DFT results

Q: What does PBE+D3 give for LuInGa₂O₆ in P3̄m1 (under biaxial strain of -1% in the (0001) plane)?
A: The energy relative to the unstrained cell is 2.001 meV/atom and the mean in-plane stress, positive in tension is -2.650 GPa.

Q: What does SevenNet-0 (machine-learned potential) give for Nd₂PdO₄ in I4/mmm (remark: without LO-TO splitting)?
A: The top optical phonon is 452 cm⁻¹.

Task: estimate the GGA-PBE result for WMo2CrN4 in P3m1 (-4.5% uniaxial strain along [0001]).
Answer: density of states within about 0.2 eV of the Fermi level 0.508 states/eV per atom

Q: What does PET-OMat-S (machine-learned potential) give for Sr₅Bi₃ in P6₃/mcm (uniaxial strain ε = +0.75% along [112̄0])?
A: The energy relative to the unstrained cell is 0.394 meV/atom and the uniaxial stress, positive in tension is 0.433 GPa.

Task: estimate the r²SCAN+D3(BJ)-ATM result for wurtzite ZnO in P6₃mc (uniaxial strain ε = +2% along [11̄00]).
Answer: hole mass (harmonic mean over directions) 0.567 m_e, energy relative to the unstrained cell 1.686 meV/atom and uniaxial stress, positive in tension 2.380 GPa
In experiments on unstrained ZnO (wurtzite, P63mc), the hole mass is 0.59 m_e.

Task: estimate the RPBE result for a two-dimensional (2D) nanosheet of NbNBr (remark: doubtful).
Answer: work function 4.80 eV

Q: What does r²SCAN give for TaCu₅ in R3̄c?
A: The density of states within about 0.4 eV of the Fermi level is 0.469 states/eV per atom.

Task: estimate the GGA-PBEsol result for TaNb₂C₃ in Amm2 (in the TaNb₂N₃ lattice).
Answer: density of states within about 0.2 eV of the Fermi level 0.736 states/eV per atom

Q: What does vdW-DF-cx give for Hf3N2O3 in Cmcm (-2.25% uniaxial strain along [100])?
A: The hole mass (harmonic mean over directions) is 0.840 m_e.

Q: What does HSE give for NaYF₄ in R3̄m?
A: The computed smallest direct gap is 8.843 eV.

Task: estimate the WC result for ordered Hf₀.₅Ti₀.₅Si in P2₁/m (under biaxial strain of +1.2% in the (001) plane).
Answer: density of states within about 0.2 eV of the Fermi level 0.284 states/eV per atom

Q: What does GGA-PBE give for ZrVIrSi₂ in I4̄m2?
A: The density of states within about 0.2 eV of the Fermi level is 0.609 states/eV per atom, the spin polarisation near the Fermi level is 44.39 % and the largest spin moment on one atom is 1.477 μB.

Q: What does PBE+D3(BJ) give for Sn5CdO6 in Pmm2 (+1% biaxial strain in the (001) plane)?
A: The volume is 17.4 Å³ per atom.

Task: estimate the GGA-PBEsol result for Pd₆GeSi₂ in P6̄ (under biaxial strain of +1.5% in the (0001) plane).
Answer: energy relative to the unstrained cell 2.537 meV/atom and mean in-plane stress, positive in tension 1.732 GPa

Task: estimate the GGA-PBEsol result for WHf₃O₈ in Cmmm (in the WTi₃O₈ lattice).
Answer: mean distance to the nearest neighbour 1.944 Å and mean distance from the Hf site to its 6 nearest neighbours 1.991 Å

Q: What does GGA-PBEsol give for CoNiAl2 in Pm (-0.8% biaxial strain in the (001) plane)?
A: The density of states within about 0.2 eV of the Fermi level is 0.645 states/eV per atom, the spin polarisation near the Fermi level is -12.53 %, the largest spin moment on one atom is 0.487 μB, the energy relative to the unstrained cell is 1.733 meV/atom and the mean in-plane stress, positive in tension is -2.791 GPa.

Q: What does CHGNet 0.3.0 (machine-learned potential) give for alpha-Zr in P6₃/mmc (shear strain of +3.38% between the [0001] and [11̄00] directions) (remark: without LO-TO splitting)?
A: The top optical phonon is 121 cm⁻¹.

Q: What does PBE0@PBE give for GaB₃N₃P in Pmm2?
A: The computed smallest direct gap is 3.183 eV.

Q: What does PBEsol+U give for Ba₂TiPbO₆ in P4mm?
A: The computed band gap is 0.97 eV.

Q: What does PBEsol+D3(BJ) give for ordered GaP₀.₇₅Sb₀.₂₅ in Amm2 (remark: doubtful: the gap is so narrow that the bands may be crossed or inverted)?
A: The computed band gap is 0.08 eV.

Q: What does rigid-ion Morse (force field) give for ordered Sn₀.₅Ge₀.₅O₂ in P2₁/c?
A: The volume is 10.0 Å³ per atom.

Task: estimate the r²SCAN result for TiNbAlC in P-6m2.
Answer: density 5.274 g/cm³ and mean distance to the nearest neighbour 2.317 Å

Q: What does GGA-PBEsol give for ordered Ba₀.₅Ca₀.₅FBr in R3m?
A: The density is 4.055 g/cm³, the mean distance to the nearest neighbour is 2.628 Å, the lattice constant a is 4.183 Å, the lattice constant c is 30.41 Å and the mean distance from the Br site to its first shell of neighbours is 3.293 Å.

Task: estimate the r²SCAN result for ZrTiV4Si12 in P2.
Answer: volume 13.4 Å³ per atom

Task: estimate the GGA-PBE result for cubic BaTiO3 in Pm-3m (remark: doubtful).
Answer: hole mass (harmonic mean over directions) 1.204 m_e

Task: estimate the LDA result for SnZnTe₂ in Pmmn (at 4 gigapascals).
Answer: density of states at the Fermi level 0.329 states/eV per atom

Q: What does RPBE give for ordered Si₀.₅Ge₀.₅ in P6₃/mmc (remark: doubtful)?
A: The density of states within about 0.2 eV of the Fermi level is 0.352 states/eV per atom.

Q: What does PBE+U give for InSbNi₂O₆ in R3 (under biaxial strain of -2% in the (0001) plane)?
A: The net moment is 0.00 μB per atom.

Task: estimate the CHGNet 0.3.0 (machine-learned potential) result for ordered PbHf₀.₅Ti₀.₅O₃ in I4mm.
Answer: volume 13.8 Å³ per atom

Q: What does GFN1-xTB (tight binding) give for Si7C in P-43m (+1.6% biaxial strain in the (111) plane)?
A: The density of states within about 0.2 eV of the Fermi level is 0.140 states/eV per atom, the energy relative to the unstrained cell is 6.346 meV/atom and the mean in-plane stress, positive in tension is 3.287 GPa.

Q: What does revPBE+D3(BJ) give for InAlAsSb in Pmm2?
A: The volume is 28.0 Å³ per atom.

Task: estimate the GGA-PBEsol result for Ni₃Te₂ in P2₁/m (under biaxial strain of -0.5% in the (001) plane).
Answer: volume 16.5 Å³ per atom
Experimentally, unstrained Ni3Te2 (P21/m) has a volume of 17.41 Å³/atom (diffraction).